## PdSb2F12 (P-1)
r2SCAN with spin–orbit coupling results
electronic band gap at the r2SCAN+SOC level: 0.87 eV

## tetragonal Cs2HgTe2 (No. 139)
r2SCAN with spin–orbit coupling results
electronic band gap at the r2SCAN+SOC level: 1.69 eV

## C5H10F2N2 (C2/c)
r2SCAN with spin–orbit coupling results
electronic band gap at the r2SCAN+SOC level: 5.75 eV

## YIn(AsO4)2 (I-4m2)
r2SCAN with spin–orbit coupling results
electronic band gap at the r2SCAN+SOC level: 3.35 eV

## monoclinic Ti2RhIrAs2 (No. 6)
r2SCAN with spin–orbit coupling results
electronic band gap at the r2SCAN+SOC level: 1.01 eV

## rhombohedral Rb2ZnGeCl6 (No. 148)
r2SCAN with spin–orbit coupling results
electronic band gap at the r2SCAN+SOC level: 2.11 eV

## K2As (R-3m)
r2SCAN with spin–orbit coupling results
electronic band gap at the r2SCAN+SOC level: 0.19 eV

## cubic TaIrSn (No. 216)
r2SCAN with spin–orbit coupling results
electronic band gap at the r2SCAN+SOC level: 1.10 eV
experiment: optical gap = 2.4 eV (diffuse reflectance)

## tetragonal Fr2RbTaPo4 (No. 121)
r2SCAN with spin–orbit coupling results
electronic band gap at the r2SCAN+SOC level: 1.02 eV

## rhombohedral CaC2O2N2 (No. 161)
r2SCAN with spin–orbit coupling results
electronic band gap at the r2SCAN+SOC level: 4.31 eV

## Na5AlO4 (Pmmn)
r2SCAN with spin–orbit coupling results
electronic band gap at the r2SCAN+SOC level: 3.06 eV

## monoclinic Ca2Zn(BO3)2 (No. 12)
r2SCAN with spin–orbit coupling results
electronic band gap at the r2SCAN+SOC level: 4.81 eV

## hieratite (K2SiF6)
r2SCAN with spin–orbit coupling results
electronic band gap at the r2SCAN+SOC level: 8.58 eV
experiment: optical gap = 9.6 eV (powder, 7.3 K, exciton peak in synchrotron VUV luminescence excitation spectrum)

## trigonal PbPtTiO6 (No. 163)
r2SCAN with spin–orbit coupling results
electronic band gap at the r2SCAN+SOC level: 0.66 eV

## monoclinic Sr2CrO5 (No. 12)
r2SCAN with spin–orbit coupling results
electronic band gap at the r2SCAN+SOC level: 1.10 eV

## monoclinic MgCl2·10H2O (No. 12)
r2SCAN with spin–orbit coupling results
electronic band gap at the r2SCAN+SOC level: 5.66 eV

## monoclinic Y2ZnPtO6 (No. 14)
r2SCAN with spin–orbit coupling results
electronic band gap at the r2SCAN+SOC level: 2.20 eV

## tetragonal C10H6CaN4O4 (No. 141)
r2SCAN with spin–orbit coupling results
electronic band gap at the r2SCAN+SOC level: 3.37 eV

## Na3MoO4F (Pnma)
r2SCAN with spin–orbit coupling results
electronic band gap at the r2SCAN+SOC level: 4.99 eV

## Ag2HgSiS4 (I-42m)
r2SCAN with spin–orbit coupling results
electronic band gap at the r2SCAN+SOC level: 0.81 eV

## tetragonal K2BaSnTe4 (No. 121)
r2SCAN with spin–orbit coupling results
electronic band gap at the r2SCAN+SOC level: 1.11 eV

## orthorhombic CsYZnO3 (No. 63)
r2SCAN with spin–orbit coupling results
electronic band gap at the r2SCAN+SOC level: 3.60 eV

## orthorhombic RbCu2I3 (No. 62)
r2SCAN with spin–orbit coupling results
electronic band gap at the r2SCAN+SOC level: 2.63 eV

## monoclinic Na2Ag2CdCl6 (No. 12)
r2SCAN with spin–orbit coupling results
electronic band gap at the r2SCAN+SOC level: 2.81 eV